{"compound": "Ni2CuAl", "space_group": "I4/mmm", "system": "(100) surface, 9.3 Å film", "method": "HSE06 hybrid DFT", "work function [eV]": 4.56}
{"compound": "B4CO4", "space_group": "I-4", "system": "(110) surface, 16.1 Å film", "method": "HISS", "VBM depth below vacuum [eV]": 8.59}
{"compound": "trigonal TiLiRb2Cl6", "space_group": "P-3m1", "method": "r2SCAN meta-GGA", "hole eff. mass (directional harmonic avg.) [m0]": 3.482, "largest atomic spin magnetic moment [μ_B]": 0.860}
{"compound": "NbW2Mo", "space_group": "Immm", "system": "(010) surface, 9.0 Å film", "method": "AM05", "remark": "doubtful: it includes the strain energy of another functional's geometry", "specific surface energy [J m⁻²]": 3.36}
{"compound": "AgCuIn2Bi2", "space_group": "F222", "method": "BEEF-vdW", "DOS near E_F (about ±0.4 eV) [states/eV per atom]": 0.382}
{"compound": "monoclinic RhCu2Se4", "space_group": "P2/m", "system": "neutral vacant Se site (Va_Se) (next to 2 Cu and 2 Rh), supercell size: 28 atoms", "method": "HSE06 hybrid DFT", "DOS near E_F (about ±0.4 eV) [states/eV per atom]": 0.309}
{"compound": "A15 SnV3", "system": "Au replacing Sn (Au_Sn), site fraction 1/8", "method": "HSE06 hybrid DFT", "DOS near E_F (about ±0.4 eV) [states/eV per atom]": 0.836}
{"compound": "monoclinic Sn2Te5", "space_group": "C2/m", "system": "(010) surface, 4.3 Å slab", "method": "DFT (PBEsol)", "electron affinity (EA) [eV]": 4.19}
{"compound": "tetragonal CoMn8", "space_group": "I4/mmm", "method": "MACE-MPA-0 (machine-learned potential)", "remark": "not the ground state", "mean atomic volume [Å³ per atom]": 11.1}
{"compound": "rhombohedral Al2AsSb", "space_group": "R-3m", "method": "HSE06 hybrid DFT", "DOS near E_F (about ±0.4 eV) [states/eV per atom]": 0.279}
{"compound": "orthorhombic Ag5Pd7", "space_group": "Pmm2", "system": "neutral vacant Ag site (Va_Ag) (next to 6 Ag and 6 Pd), 36-atom supercell, Pd-rich conditions", "method": "DFT (PBEsol)", "defect formation energy [eV]": 1.23}
{"compound": "monoclinic Ga3Al5P4As4", "space_group": "Cm", "method": "HSEsol", "hole eff. mass (directional harmonic avg.) [m0]": 0.245}
{"compound": "trigonal PbMg2S3", "space_group": "P-3m1", "system": "(11-20) surface, 7.6 Å slab", "method": "HSE06 hybrid DFT", "specific surface energy [J m⁻²]": 0.49}
{"compound": "monoclinic AlGa5NP5", "space_group": "Pm", "system": "neutral P antisite on the Ga site (P_Ga) (site 1 of 5), supercell size: 24 atoms", "method": "r²SCAN+D4", "computed largest eigenvalue gap in the neighborhood of the Fermi level [eV]": 0.265, "computed occupied-unoccupied gap [eV]": 0.046}
{"compound": "Mg2AgAlTe4", "space_group": "I-42m", "system": "Ti substituting for Al, 1 in 5", "method": "DFT-LDA", "net spin magnetization integrated over the cell [μ_B]": 0.999, "largest atomic spin magnetic moment [μ_B]": 0.884}
{"compound": "Ca2Mg2Cu", "space_group": "R-3m", "method": "SevenNet-0 (machine-learned potential)", "remark": "without LO-TO splitting", "highest-frequency Γ mode without LO–TO splitting [cm^-1]": 221}
{"compound": "orthorhombic GaCoGe", "space_group": "Pnma", "system": "As replacing Ge (As_Ge), 12.5% As substitution", "method": "MGGAC", "DOS near E_F (about ±0.4 eV) [states/eV per atom]": 0.559}
{"compound": "InAl3P3As", "space_group": "R3m", "system": "neutral P vacancy (next to 1 Al and 3 In), 32-atom cell, from the pure elements", "method": "MACE-MPA-0 (machine-learned potential)", "defect formation energy [eV]": 1.70}
{"compound": "monoclinic In2B2As3Sb", "space_group": "Cm", "system": "(010) surface, 9.3 Å slab", "method": "EV93", "VBM depth below vacuum [eV]": 4.20}
{"compound": "orthorhombic dicobalt silicide", "space_group": "Pnma", "method": "DFT (PBEsol)", "length of lattice vector a [Å]": 4.807, "b-axis lattice constant [Å]": 3.670, "unit cell dimension c [Å]": 6.972, "measured": "a = 4.906, b = 3.729, c = 7.09 Å (powder, Guinier X-ray diffraction, on the paper's own axes)"}
{"compound": "tetragonal AuCu3La2As4", "space_group": "P-4m2", "system": "neutral As antisite on the Cu site (As_Cu) (4-fold site), supercell size: 40 atoms", "method": "vdW-DF2", "DOS near E_F (about ±0.4 eV) [states/eV per atom]": 0.324}
{"compound": "triclinic Nb2AlTiC4", "space_group": "P-1", "system": "neutral vacant C site (Va_C) (next to 1 Al, 3 Nb and 2 Ti), supercell size: 32 atoms, reference: pure elements", "method": "r2SCAN meta-GGA", "defect formation energy [eV]": 0.55}
{"compound": "tetragonal AlMoCrV3", "space_group": "I4/mmm", "method": "SevenNet-l3i5 (machine-learned potential)", "E_f [eV atom⁻¹]": -0.14}
{"compound": "tetragonal TiLaNaO4", "space_group": "P4/nmm", "method": "DFT (PBEsol)", "mean atomic volume [Å³ per atom]": 13.1}